dolomite-type CaSn(BO₃)₂ / r²SCAN / phonon cut-off frequency ν_max: 1397 cm^-1 / frequency of the highest longitudinal optical (LO) mode at the Γ point: 1397 cm^-1 / phonon band centre: 531 cm^-1 / Debye temperature θD from the average phonon frequency: 1019 K / largest gap in the phonon spectrum: 267 cm^-1 / phonon zero-point energy EZP: 98.8 meV per atom
CuGaTeS (space group I2₁2₁2₁) / r²SCAN / phonon cut-off frequency ν_max: 321 cm^-1 / frequency of the highest longitudinal optical (LO) mode at the Γ point: 321 cm^-1 / phonon band centre: 165 cm^-1 / Debye temperature θD from the average phonon frequency: 317 K / largest gap in the phonon spectrum: 11 cm^-1 / phonon zero-point energy EZP: 30.7 meV per atom
Ag₂BeSnS₄ (space group I-4) / r²SCAN / phonon cut-off frequency ν_max: 532 cm^-1 / frequency of the highest longitudinal optical (LO) mode at the Γ point: 532 cm^-1 / phonon band centre: 219 cm^-1 / Debye temperature θD from the average phonon frequency: 421 K / largest gap in the phonon spectrum: 97 cm^-1 / phonon zero-point energy EZP: 40.8 meV per atom
EuClF (space group P4/nmm) / r²SCAN / phonon cut-off frequency ν_max: 365 cm^-1 / frequency of the highest longitudinal optical (LO) mode at the Γ point: 365 cm^-1 / phonon band centre: 171 cm^-1 / Debye temperature θD from the average phonon frequency: 328 K / largest gap in the phonon spectrum: 0 cm^-1 / phonon zero-point energy EZP: 31.8 meV per atom
Cu₂MgSiTe₄ (space group I-42m) / r²SCAN+rVV10 / phonon cut-off frequency ν_max: 370 cm^-1 / frequency of the highest longitudinal optical (LO) mode at the Γ point: 370 cm^-1 / phonon band centre: 155 cm^-1 / Debye temperature θD from the average phonon frequency: 298 K / largest gap in the phonon spectrum: 70 cm^-1 / phonon zero-point energy EZP: 28.9 meV per atom
BaNb₂F₁₁ (space group Ibam) / r²SCAN (remark: has imaginary modes; may be too low, without LO-TO splitting) / phonon cut-off frequency ν_max: 677 cm^-1
B2 TiCo (space group Pm-3m) / r²SCAN / phonon cut-off frequency ν_max: 340 cm^-1 / phonon band centre: 209 cm^-1 / Debye temperature θD from the average phonon frequency: 400 K / largest gap in the phonon spectrum: 0 cm^-1 / phonon zero-point energy EZP: 38.8 meV per atom / heat capacity per unit mass at constant volume and 298 K: 0.428 J/g·K; vs observed: Debye temperature = 400 K (from elastic constants, quoted from Siethoff)
Rb₂CrF₅ (space group Pnma) / r²SCAN+U / phonon cut-off frequency ν_max: 602 cm^-1 / frequency of the highest longitudinal optical (LO) mode at the Γ point: 602 cm^-1 / phonon band centre: 238 cm^-1 / Debye temperature θD from the average phonon frequency: 456 K / largest gap in the phonon spectrum: 111 cm^-1 / phonon zero-point energy EZP: 44.2 meV per atom
NiMnFeS3 (space group P21/m) / r²SCAN+rVV10 (remark: may be too low, without LO-TO splitting) / phonon cut-off frequency ν_max: 385 cm^-1
La2Cu2O2SeS (space group P4mm) / r²SCAN / phonon cut-off frequency ν_max: 551 cm^-1 / frequency of the highest longitudinal optical (LO) mode at the Γ point: 551 cm^-1 / phonon band centre: 195 cm^-1 / Debye temperature θD from the average phonon frequency: 374 K / largest gap in the phonon spectrum: 27 cm^-1 / phonon zero-point energy EZP: 36.3 meV per atom
C5A3 (Ca₅Al₆O₁₄) / r²SCAN / phonon cut-off frequency ν_max: 945 cm^-1 / frequency of the highest longitudinal optical (LO) mode at the Γ point: 945 cm^-1 / phonon band centre: 419 cm^-1 / Debye temperature θD from the average phonon frequency: 804 K / largest gap in the phonon spectrum: 36 cm^-1 / phonon zero-point energy EZP: 77.9 meV per atom
TaF₅ (space group Pnma) / r²SCAN+rVV10 / phonon cut-off frequency ν_max: 761 cm^-1 / frequency of the highest longitudinal optical (LO) mode at the Γ point: 761 cm^-1 / phonon band centre: 301 cm^-1 / Debye temperature θD from the average phonon frequency: 578 K / largest gap in the phonon spectrum: 139 cm^-1 / phonon zero-point energy EZP: 56.0 meV per atom
Ba₂NbVO₆ (space group I4/mmm) / r²SCAN+U / phonon cut-off frequency ν_max: 759 cm^-1 / phonon band centre: 313 cm^-1 / Debye temperature θD from the average phonon frequency: 601 K / largest gap in the phonon spectrum: 86 cm^-1 / phonon zero-point energy EZP: 58.3 meV per atom / heat capacity per unit mass at constant volume and 298 K: 0.392 J/g·K
Ca3SiO (space group Pnma) / r²SCAN / phonon cut-off frequency ν_max: 433 cm^-1 / phonon band centre: 221 cm^-1 / Debye temperature θD from the average phonon frequency: 424 K / largest gap in the phonon spectrum: 0 cm^-1 / phonon zero-point energy EZP: 41.1 meV per atom / heat capacity per unit mass at constant volume and 298 K: 0.682 J/g·K
Sr₂Mg₂Sb₃ (space group C2/m) / r²SCAN+rVV10 / phonon cut-off frequency ν_max: 280 cm^-1 / phonon band centre: 134 cm^-1 / Debye temperature θD from the average phonon frequency: 258 K / largest gap in the phonon spectrum: 26 cm^-1 / phonon zero-point energy EZP: 25.0 meV per atom / heat capacity per unit mass at constant volume and 298 K: 0.284 J/g·K
AgCu₂GeF₈ (space group P-1) / r²SCAN (remark: may be too low, without LO-TO splitting) / phonon cut-off frequency ν_max: 620 cm^-1